Computed values

MnNiCu (I4mm) was studied in MACE-MPA-0 (machine-learned potential), where its V/N equals 12.4 Å³/atom. Within SevenNet-0 (machine-learned potential), MgZrF6 (No. 12) (remark: doubtful) is found to have a V/N of 16.5 Å³/atom. ZrZn (P4/mmm) was studied in PET-OMAD-S (machine-learned potential), where its V/N equals 17.8 Å³/atom. In experiments on ZrZn (Pm-3m), the volume is 18.56 Å³/atom (diffraction). Within HSE, stannite Cu2ZnGeSe4 (No. 121) is found to have a V/N of 22.1 Å³/atom. As measured, it has a volume of 21.73 Å³/atom (diffraction). Within GGA-PBEsol, Cs2RbKH4 (No. 123) is found to have a V/N of 27.9 Å³/atom. Ni3Sn (No. 194) ((0001) plane strained biaxially by +1.6%) was studied in optB88-vdW, where its V/N equals 13.2 Å³/atom. Experiment gives unstrained Ni3Sn (P63/mmc) a volume of 12.89 Å³/atom (diffraction). stannite Zn2CuInS4 was studied in r²SCAN, where its V/N equals 20.4 Å³/atom. Within vdW-DF2, CrMo3Ru2 (R-3m) is found to have a V/N of 16.0 Å³/atom. Within r²SCAN, Ti2Co (No. 140) is found to have a V/N of 14.7 Å³/atom. When Ti2Co (Fd-3m) is measured, the volume is 12.70 Å³/atom (diffraction). Within r²SCAN, Sr2OsRuFe2Si4 (C222) (remark: not the ground state) is found to have a V/N of 17.7 Å³/atom. Within HSE, LuTi2InC (P4/mmm) is found to have a V/N of 17.0 Å³/atom. Within HISS+SOC, Rh2ZnB2 (No. 139) is found to have a V/N of 10.7 Å³/atom. Zr2AlSiGe (No. 44) was studied in optPBE-vdW, where its V/N equals 18.0 Å³/atom. Mg2ZnO3 (No. 71) was studied in PET-MAD-S 1.6 (machine-learned potential), where its V/N equals 9.4 Å³/atom. Na2AcYTe3S (Pm) was studied in GGA-PBEsol, where its V/N equals 31.5 Å³/atom. Within GGA-PBEsol, Ru2Al3 (No. 139) ((110) plane strained biaxially by -3%) is found to have a V/N of 12.9 Å³/atom.